First-principles data

r²SCAN predicts that CaCdC2O6 [P21/c] (remark: doubtful: the cell and its end members may not have kept one structure) has a mixing energy relative to CaCO₃ and CdCO₃ in the Pnma structure of -2.737 meV/atom. PBE gives a neutral F vacancy in CaZnF4 [I41/a] (24-atom cell) a total magnetic moment per cell of 1 μB and a largest on-site spin moment of 0.105 μB. PBE+D3(BJ) predicts that a neutral Br monovacancy in ordered PbBr₀.₅I₁.₅ [P3m1, no. 156] (24-atom supercell) has an average outward displacement of the defect's nearest neighbors of -0.193 Å and a largest displacement magnitude among host-lattice atoms of 0.251 Å. HSE06@PBE gives O3 Rh2 [R-3c, no. 167] a calculated band gap Eg of 1.97 eV. In the lab, it shows an optical gap of 1.22 eV (corundum, 298 K, indirect, reflectance). PBEsol predicts that Ag3 Cl4 Li1(100) [C2/m, no. 12] (12.8 Å slab) has a calculated direct gap Eg,dir of 1.629 eV. PBEsol+D3 predicts that a two-dimensional structure of O1 Sn1 [Pmn2₁, no. 31] (2-layer slab) has a VBM depth below vacuum of 5.12 eV. As measured, O1 Sn1 (P4/nmm) has an ionisation energy of 4.65 eV (film, p-type, measured in air, photoelectron spectroscopy in air). TPSS gives S substituting for C in C1 Si3 [R-3m, no. 166] (substitution level 1/8) a density of states within about 0.4 eV of the Fermi energy of 0.112 states/eV per atom. HSE06@PBE predicts that a thin (110)-oriented layer of ordered Mg₀.₅Zn₀.₅O (thickness ≈ 8 Å, indexed as {100} in the underlying cubic cell, Sn substituted for the outermost Zn) has a calculated direct gap Eg,dir of 3.776 eV. PBEsol predicts that a neutral Se-on-S antisite (site 2 of 2) in SeS [C2] (24-atom cell) has an average outward displacement of the defect's nearest neighbors of 0.043 Å and a largest displacement magnitude among host-lattice atoms of 0.058 Å. WC gives zinc blende InSb a volume per atom of 35.2 Å3/atom. In experiments on it, the volume is 33.98 Å³/atom (diffraction). PBE predicts that ordered Hf₀.₅Zr₀.₅NiSn(11-20) [R3m, no. 160] (8.5 Å slab) has a VBM depth below vacuum of 3.75 eV. SCAN gives ordered Hf₀.₅Ti₀.₅N(100) [P4/nmm, no. 129] (6.3 Å slab) (remark: doubtful: it includes the strain energy of another functional's geometry) a surface energy per unit area of 2.89 J m⁻². PBE gives the (10-10) surface of TaNbN2 [P-3m1] (7.6 Å film) an average nearest-neighbor distance of 2.159 Å, a z_max − z_min of the slab's atomic positions of 6.313 Å and a minimum atomic pair distance r_min of 2.089 Å. r²SCAN gives rock salt HfN a cell length a of 4.512 Å, a density of 13.92 g/cm^3, an average nearest-neighbor distance of 2.256 Å and an average distance between Hf and its 6 nearest neighbours of 2.256 Å. As measured, HfN (Fm-3m) has a = 4.525 Å (rock-salt) and a density of 14.1 g/cm³. MACE-MPA-0 (machine-learned potential) predicts that orthorhombic CrB has a volume per atom of 8.2 Å3/atom. When CrB (Cmcm) is measured, the volume is 8.55 Å³/atom (diffraction). PBE gives neutral Cu on the Se site in Cu1 Se4 Zr2 [I4₁/amd, no. 141] (28-atom supercell, referenced to the pure elements) (remark: doubtful: it includes the strain energy of another functional's geometry) an E_f of 4.00 eV. GFN1-xTB (tight binding) predicts that neutral Si on the Ge site (site 6 of 6) in Ge6 Si5 Sn1 [Pm, no. 6] (24-atom supercell) has a calculated largest eigenvalue gap in the neighborhood of the Fermi level of 0.273 eV and a calculated HOMO-LUMO gap of 0.273 eV. AM05 gives a neutral Li monovacancy (site 1 of 2) in ordered LiTa₀.₅Nb₀.₅O₃ [R3, no. 146] (40-atom supercell, referenced to the pure elements) (remark: doubtful: it includes the strain energy of another functional's geometry) an E_f of 5.61 eV. vdW-DF-cx predicts that As2 Au1 Ba2 Pt1(11-20) [P-6m2, no. 187] (6.6 Å slab) (remark: doubtful: it includes the strain energy of another functional's geometry) has a surface energy per unit area of 1.00 J m⁻². PBE gives a neutral Si monovacancy (site 3 of 5) in ordered CoNiSi₃.₅Ge₀.₅ [Fmm2, no. 42] (24-atom supercell) an average outward displacement of the defect's nearest neighbors of -0.009 Å and a largest displacement magnitude among host-lattice atoms of 0.085 Å. WC predicts that the (11-20) surface of B2CS [R3m] (8.7 Å film) has a VBM depth below vacuum of 4.75 eV. LDA gives NiGaS2Br2 [Pmm2] (remark: doubtful) a density of states within about 0.2 eV of the Fermi energy of 0.508 states/eV per atom and a largest on-site spin moment of 0.000 μB. HSE06 predicts that the (001) surface of CsI [Fm-3m] (7.6 Å film) has an E_vac − E_CBM of 1.24 eV. Experimentally, CsI (Pm-3m) has an electron affinity of 0.1 eV. r²SCAN predicts that Cd substituting for In in Au2 Ga2 In1 [P6₃/mmc, no. 194] (substitution level 1/6) has a density of states within about 0.4 eV of the Fermi energy of 0.321 states/eV per atom.